Zn8S7Se [P3m1]
functional: PET-MAD-S 1.6 (machine-learned potential)
volume: 20.0 Å³/atom

AgPt2Ru [P4/mmm]
functional: LAK
volume: 16.2 Å³/atom

SnZrS3Te [P3m1]
functional: optB88-vdW
volume: 25.6 Å³/atom

In3AlP2Sb2 [Cm]
functional: OFR2
volume: 28.1 Å³/atom

AlNbO4 [Pnc2], +0.8% uniaxial strain along [100]
functional: TM
volume: 10.1 Å³/atom

Mn4TiTa [F-43m]
functional: PET-OMat-S (machine-learned potential)
volume: 12.9 Å³/atom

RuMo3CN3 [Pm]
functional: DFT-PBEsol
volume: 10.0 Å³/atom

Ta2SrBa3O9 [P-3m1]
functional: OFR2
volume: 15.4 Å³/atom
measured: Ta2SrBa3O9 (P63/mmc): volume = 16.34 Å³/atom (diffraction)